Experimentally, Ag (Fm-3m) at ambient pressure has a volume of 17.06 Å³/atom (diffraction). When Ag (at 4.5 GPa) is calculated with PBEsol, the volume per atom is 16.1 A^3/atom.